tetragonal zinc oxide (#129) by PBE+D3(BJ) (remark: doubtful) => DOS within ~0.2 eV of E_F 0.051 states/eV per atom
trigonal SnSi2Ge3 (#156) by optB88-vdW => DOS within ~0.2 eV of E_F 0.030 states/eV per atom
rhombohedral ZnWO3 (#167) by PBE => DOS within ~0.2 eV of E_F 0.428 states/eV per atom
monoclinic Co3PtGeSi3 (#6), on the lattice of Co3NiGeSi3 by r2SCAN => DOS within ~0.2 eV of E_F 0.254 states/eV per atom
KBi2 (Fd-3m) by PBEsol (remark: doubtful: the k-mesh, or the interpolation on it, may be too coarse) => DOS within ~0.2 eV of E_F 0.628 states/eV per atom
cubic iron (#229), started as Fmmm by r2SCAN => DOS within ~0.2 eV of E_F 0.590 states/eV per atom, mean magnitude of the group velocity on the Fermi surface 5.101 10⁵ m/s, spin polarization near the Fermi level -64.82 %, largest atomic spin magnetic moment 2.758 μ_B; vs measured: ordered moment 2.2 μB (for Fe, neutron scattering)
monoclinic Fe3Co2Pt (#10), +1.5% biaxial strain in the (001) plane by revTPSS => DOS within ~0.2 eV of E_F 0.671 states/eV per atom, spin polarization near the Fermi level -51.65 %, largest atomic spin magnetic moment 2.818 μ_B
Be2Si (Fm-3m), -0.5% biaxial strain in the (001) plane by RPBE+D3 => DOS within ~0.2 eV of E_F 0.137 states/eV per atom, strain-induced change in total energy 0.213 meV atom⁻¹, mean in-plane stress σ_∥ (positive = tensile) -0.594 GPa
HfNbN2 (C2/m) by PBEsol => DOS within ~0.2 eV of E_F 0.343 states/eV per atom
tetragonal Cs2AuBr4 (#139) by PBE => DOS within ~0.2 eV of E_F 0.345 states/eV per atom
trigonal In3Te2S (#164), +0.75% biaxial strain in the (0001) plane by r2SCAN => DOS within ~0.2 eV of E_F 0.422 states/eV per atom, strain-induced change in total energy 0.651 meV atom⁻¹, mean in-plane stress σ_∥ (positive = tensile) 0.507 GPa
rhombohedral VWCP (#160) by PW91 => DOS within ~0.2 eV of E_F 0.523 states/eV per atom, mean magnitude of the group velocity on the Fermi surface 3.438 10⁵ m/s
orthorhombic Si4CGe3 (#38), -3% uniaxial strain along [100] by vdW-DF-cx (remark: doubtful) => DOS within ~0.2 eV of E_F 0.131 states/eV per atom
trigonal TiPtSe2Te2 (#164), at 2 GPa by WC => DOS within ~0.2 eV of E_F 0.588 states/eV per atom, spin polarization near the Fermi level 38.82 %, largest atomic spin magnetic moment 0.263 μ_B
tetragonal nickel (#139), at 4 GPa by WC => DOS within ~0.2 eV of E_F 1.318 states/eV per atom, mean magnitude of the group velocity on the Fermi surface 3.397 10⁵ m/s, spin polarization near the Fermi level -59.09 %, largest atomic spin magnetic moment 0.601 μ_B; vs measured: Ni (Fm-3m) at ambient pressure: ordered moment 0.62 μB (for Ni, neutron scattering)
PbGe2Si2 (R3m), at 1 GPa by RPBE => DOS within ~0.2 eV of E_F 0.080 states/eV per atom
hexagonal HfTaN2 (#187) by PBE => DOS within ~0.2 eV of E_F 0.335 states/eV per atom, mean magnitude of the group velocity on the Fermi surface 4.822 10⁵ m/s
RuIr5 (C2/m) by LDA => DOS within ~0.2 eV of E_F 0.840 states/eV per atom
cubic Mg2AuAg (#225), -1.5% biaxial strain in the (111) plane by revPBE => DOS within ~0.2 eV of E_F 0.273 states/eV per atom, mean magnitude of the group velocity on the Fermi surface 12.81 10⁵ m/s, mean in-plane stress σ_∥ (positive = tensile) -2.361 GPa
Nb2CSn MAX phase by LDA => DOS within ~0.2 eV of E_F 0.417 states/eV per atom
rhombohedral RhCo (#166) by LAK => DOS within ~0.2 eV of E_F 0.842 states/eV per atom, mean magnitude of the group velocity on the Fermi surface 4.814 10⁵ m/s, spin polarization near the Fermi level -58.73 %, largest atomic spin magnetic moment 2.200 μ_B
layered perovskite Sr2MoO4 (#139) by r2SCAN => DOS within ~0.2 eV of E_F 0.341 states/eV per atom
CsCl-type YAu by LDA => DOS within ~0.2 eV of E_F 0.617 states/eV per atom, mean magnitude of the group velocity on the Fermi surface 6.048 10⁵ m/s
layered perovskite Sr2RuO4 (I4/mmm), -2.4% biaxial strain in the (001) plane by PBEsol => DOS within ~0.2 eV of E_F 0.417 states/eV per atom